{"compound": "Au2Cu3Al2(001) surface", "space_group": "C2/m, No. 12", "system": "18.9 Å thick layer", "method": "HSE06", "work function [eV]": 4.36}
{"compound": "SrCo4Ge6", "system": "(001) film, about 8 Å thick (on the ordered crystal's own axes)", "method": "PBEsol", "remark": "doubtful: the gap is so narrow that the bands may be crossed or inverted", "calculated band gap Eg [eV]": 0.04}
{"compound": "Ca3Rh(100) surface", "space_group": "Pnma, No. 62", "system": "7.6 Å thick layer", "method": "r2SCAN", "⟨dNN⟩ [Å]": 2.927, "film thickness measured between the outermost atomic centers [Å]": 5.899, "shortest interatomic contact [Å]": 2.745}
{"compound": "Sr8RuIrO12", "space_group": "R-3", "method": "PBEsol+SOC", "largest local spin magnetic moment μ_spin [μB]": 1.682, "maximum absolute site-resolved orbital moment m_orb [μB]": 0.024}
{"compound": "CaIrSn", "space_group": "P-62m, No. 189", "method": "HSE06", "calculated band gap Eg [eV]": 0.00}
{"compound": "HfTi3Nb2N6", "space_group": "P4/mmm, No. 123", "system": "Na_Hf, on 1 of 4 sublattice sites", "method": "r2SCAN", "unit-cell parameter a [Å]": 3.079, "length of lattice vector c [Å]": 13.04, "mean distance between the dopant and its 6 nearest neighbours [Å]": 2.248, "lattice volume change on a per-atom basis [%]": -0.355}
{"compound": "CaLaSe2(001) surface", "space_group": "I41/amd, No. 141", "system": "17.8 Å thick layer", "method": "HISS", "remark": "doubtful", "work function [eV]": 2.11}
{"compound": "LaScTa2O8", "space_group": "P2", "method": "PBEsol", "average volume per atom [Å³ per atom]": 12.6}
{"compound": "SrAl2S4 (strontium thioaluminate)", "space_group": "Cccm, No. 66", "system": "Sn_Al, on 1 of 12 sublattice sites", "method": "AM05", "calculated largest energy gap near the Fermi level [eV]": 1.796, "calculated electronic gap between occupied and empty levels [eV]": 0.096}
{"compound": "NaLi2AsO4", "space_group": "Pmn21, No. 31", "system": "N_O (site 2 of 3), on 1 of 16 sublattice sites", "method": "PBEsol", "ΔE_sub [eV]": 5.16}
{"compound": "ZrGeO4", "space_group": "I41/amd", "method": "SevenNet-l3i5+D3(BJ) (machine-learned potential)", "remark": "without LO-TO splitting", "maximum zone-center phonon frequency (no LO-TO splitting) [cm-1]": 862, "observed": "ZrGeO4 (I41/a): highest zone-centre phonon 802 cm⁻¹ (powder, Raman spectroscopy)"}
{"compound": "BaSr4Ca8(100) surface", "space_group": "C2/m, No. 12", "system": "18.9 Å thick layer", "method": "PBEsol", "density of electronic states g(E) within roughly 0.2 eV on either side of the Fermi level [states/eV per atom]": 1.416}
{"compound": "Ti3SiO8", "space_group": "P3m1", "method": "BEEF-vdW", "electron band mass [mₑ]": 1.34}
{"compound": "NbPtGe", "space_group": "Pnma", "system": "(001) surface, 3.7 Å film", "method": "r2SCAN+SOC", "remark": "doubtful: it includes the strain energy of another functional's geometry", "surface energy [J/m2]": 1.68}
{"compound": "Ga4BAs3Sb2", "space_group": "R3m, No. 160", "method": "MACE-MPA-0 (machine-learned potential)", "wavenumber of the lowest-lying optical phonon at the Brillouin zone centre (negative if imaginary) [cm-1]": 36.46}
{"compound": "half-Heusler TiRhSb(110) surface", "space_group": "F-43m, No. 216", "system": "8.6 Å thick layer", "method": "r2SCAN", "electron affinity [eV]": 4.06}